Simulation summary

crystal, symmetry, method, remark, result, expt.
Mn2FeAl3, C2/m, r2SCAN meta-GGA, -, maximum on-site magnetic moment 3.19 μB; magnetisation μ0M 0.00 T; absolute value of the spin polarization at EF 0.00 %; energetic preference for ferromagnetism over the lowest-lying alternative ordering -32 meV per magnetic atom, -
NaMn3Cl8, C2/m, r2SCANh, the magnetic order is undecided, maximum on-site magnetic moment 4.46 μB; magnetisation μ0M 0.00 T; energetic preference for ferromagnetism over the lowest-lying alternative ordering -2 meV per magnetic atom, -
Mn2VGe, Fm-3m, r2SCAN meta-GGA, -, maximum on-site magnetic moment 3.50 μB; magnetisation μ0M 1.03 T; absolute value of the spin polarization at EF 48 %, -
Y2Os5P2, P4/mmm, r2SCAN meta-GGA, the magnetic order is undecided, maximum on-site magnetic moment 0.56 μB; magnetisation μ0M 0.08 T; absolute value of the spin polarization at EF 11 %; energetic preference for ferromagnetism over the lowest-lying alternative ordering 1 meV per magnetic atom, -
V2Si, Pnma, r2SCAN meta-GGA, -, maximum on-site magnetic moment 0.73 μB; magnetisation μ0M 0.00 T; absolute value of the spin polarization at EF 0.00 %; energetic preference for ferromagnetism over the lowest-lying alternative ordering -5 meV per magnetic atom, -
UNi4P2, P42/mnm, r2SCAN meta-GGA, -, maximum on-site magnetic moment 1.80 μB; magnetisation μ0M 0.00 T; absolute value of the spin polarization at EF 0.00 %; energetic preference for ferromagnetism over the lowest-lying alternative ordering -30 meV per magnetic atom, -
NdCoGe, P4/nmm, r2SCAN meta-GGA, 4f moments left out, maximum on-site magnetic moment 1.50 μB; magnetisation μ0M 0.00 T; absolute value of the spin polarization at EF 0.00 %; energetic preference for ferromagnetism over the lowest-lying alternative ordering -32 meV per magnetic atom, -
LiBa2OsO6, Fm-3m, r2SCAN meta-GGA, -, maximum on-site magnetic moment 0.44 μB; magnetisation μ0M 0.09 T; absolute value of the spin polarization at EF 93 %; energetic preference for ferromagnetism over the lowest-lying alternative ordering 12 meV per magnetic atom, -
Sr2VO4, I4/mmm, r2SCAN meta-GGA, the magnetic order is undecided, maximum on-site magnetic moment 0.78 μB; magnetisation μ0M 0.13 T; absolute value of the spin polarization at EF 100 %; energetic preference for ferromagnetism over the lowest-lying alternative ordering 0.0 meV per magnetic atom, -
GdAgTe2, P-421m, r2SCAN meta-GGA, -, maximum on-site magnetic moment 7.02 μB; magnetisation μ0M 0.00 T; energetic preference for ferromagnetism over the lowest-lying alternative ordering -1 meV per magnetic atom, -
distrontium cuprate, Immm, r2SCAN+U, -, maximum on-site magnetic moment 0.53 μB; magnetisation μ0M 0.00 T; energetic preference for ferromagnetism over the lowest-lying alternative ordering -175 meV per magnetic atom, ordered moment = 0.06 μB (for Cu)
Ba4UN4, C2, r2SCAN meta-GGA, the magnetic order is undecided, maximum on-site magnetic moment 0.07 μB; magnetisation μ0M 0.00 T, -
Fe5Al8, I-43m, r2SCAN meta-GGA, -, maximum on-site magnetic moment 2.39 μB; magnetisation μ0M 0.00 T; absolute value of the spin polarization at EF 0.00 %; energetic preference for ferromagnetism over the lowest-lying alternative ordering -31 meV per magnetic atom, -
Ba3Mn2RuO9, Cm, r2SCAN+U, -, maximum on-site magnetic moment 3.19 μB; magnetisation μ0M 0.00 T; energetic preference for ferromagnetism over the lowest-lying alternative ordering -80.9 meV per magnetic atom, -
CdNpO4, C2/m, r2SCAN meta-GGA, the magnetic order is undecided, maximum on-site magnetic moment 0.97 μB; magnetisation μ0M 0.15 T, -
Ni3Zn, I4/mmm, r2SCAN meta-GGA, -, maximum on-site magnetic moment 0.73 μB; magnetisation μ0M 0.41 T; absolute value of the spin polarization at EF 61 %; energetic preference for ferromagnetism over the lowest-lying alternative ordering 34 meV per magnetic atom, -
Mn3MoO6, R-3, r2SCAN+U, -, maximum on-site magnetic moment 4.10 μB; magnetisation μ0M 0.50 T; energetic preference for ferromagnetism over the lowest-lying alternative ordering -7 meV per magnetic atom, -
Heusler Co2MnGa, -, r2SCAN meta-GGA, -, maximum on-site magnetic moment 2.95 μB; magnetisation μ0M 1.12 T; absolute value of the spin polarization at EF 20 %; energetic preference for ferromagnetism over the lowest-lying alternative ordering 25 meV per magnetic atom, "ordered moment = 3 μB (L21, for Mn), saturation moment per atom = 1.01 μB (cubic Heusler)"
Y2CuGe4O12, P-1, r2SCAN+U, the magnetic order is undecided, maximum on-site magnetic moment 0.74 μB; magnetisation μ0M 0.05 T; energetic preference for ferromagnetism over the lowest-lying alternative ordering 0.0 meV per magnetic atom, -
Nb2Se2S, P21/m, r2SCAN meta-GGA, the magnetic order is undecided, maximum on-site magnetic moment 0.09 μB; magnetisation μ0M 0.01 T; absolute value of the spin polarization at EF 6 %; energetic preference for ferromagnetism over the lowest-lying alternative ordering 2 meV per magnetic atom, -
KGd2CuS4, Cmcm, r2SCAN meta-GGA, -, maximum on-site magnetic moment 6.95 μB; magnetisation μ0M 0.00 T; energetic preference for ferromagnetism over the lowest-lying alternative ordering -4 meV per magnetic atom, -
MgCo2Tc2O8, Imm2, r2SCAN+U, -, maximum on-site magnetic moment 1.22 μB; magnetisation μ0M 0.00 T; energetic preference for ferromagnetism over the lowest-lying alternative ordering -53 meV per magnetic atom, -
Fe4CoSiB2, I4/mcm, r2SCAN meta-GGA, -, maximum on-site magnetic moment 2.27 μB; magnetisation μ0M 1.52 T; absolute value of the spin polarization at EF 54 %; energetic preference for ferromagnetism over the lowest-lying alternative ordering 17 meV per magnetic atom, "Fe4CoSiB2 (alloy, tetragonal Cr5B3 type, I4/mcm): saturation moment per atom = 0.905 μB (5 K, SQUID magnetometry)"
Ba2MnTeO6, Fm-3m, r2SCAN+U, -, maximum on-site magnetic moment 4.22 μB; magnetisation μ0M 0.00 T; energetic preference for ferromagnetism over the lowest-lying alternative ordering -31 meV per magnetic atom, "ordered moment = 4.34 μB (for Mn, 2.1 K, neutron powder diffraction)"
Cu2Sb-type manganese aluminum germanide, P4/nmm, r2SCAN+rVV10, -, maximum on-site magnetic moment 2.52 μB; magnetisation μ0M 0.62 T; absolute value of the spin polarization at EF 46 %; energetic preference for ferromagnetism over the lowest-lying alternative ordering 32 meV per magnetic atom, "ordered moment = 1.7 μB (Cu2Sb type, for Mn, M(I) site), saturation magnetisation = 0.36 T"
CeCr2Si2C, P4/mmm, r2SCAN meta-GGA, -, maximum on-site magnetic moment 1.48 μB; magnetisation μ0M 0.50 T; absolute value of the spin polarization at EF 9 %; energetic preference for ferromagnetism over the lowest-lying alternative ordering 6 meV per magnetic atom, -
CeMn3Cr4O12, Im-3, r2SCAN+U, -, maximum on-site magnetic moment 3.44 μB; magnetisation μ0M 1.32 T; energetic preference for ferromagnetism over the lowest-lying alternative ordering -10 meV per magnetic atom, -
BaRuTeO6, P312, r2SCAN meta-GGA, the magnetic order is undecided, maximum on-site magnetic moment 1.16 μB; magnetisation μ0M 0.00 T; energetic preference for ferromagnetism over the lowest-lying alternative ordering -1 meV per magnetic atom, -
tau-Ti3Co20B6, -, r2SCAN meta-GGA, -, maximum on-site magnetic moment 1.52 μB; magnetisation μ0M 0.96 T; absolute value of the spin polarization at EF 24 %; energetic preference for ferromagnetism over the lowest-lying alternative ordering 62 meV per magnetic atom, "Ti3Co20B6 (phase not stated): saturation moment per atom = 0.469 μB (4.2 K, at 1.8 T)"
Mn3Ni9Ga4, P4/mmm, r2SCAN meta-GGA, -, maximum on-site magnetic moment 3.62 μB; magnetisation μ0M 0.95 T; absolute value of the spin polarization at EF 0.00 %; energetic preference for ferromagnetism over the lowest-lying alternative ordering 24 meV per magnetic atom, -
K3EuV2O8, P21/m, r2SCAN meta-GGA, the magnetic order is undecided, maximum on-site magnetic moment 5.95 μB; magnetisation μ0M 0.32 T; energetic preference for ferromagnetism over the lowest-lying alternative ordering 0.0 meV per magnetic atom, -
Ti2Co, Fd-3m, r2SCAN meta-GGA, -, maximum on-site magnetic moment 0.83 μB; magnetisation μ0M 0.00 T; absolute value of the spin polarization at EF 0.00 %; energetic preference for ferromagnetism over the lowest-lying alternative ordering -14 meV per magnetic atom, -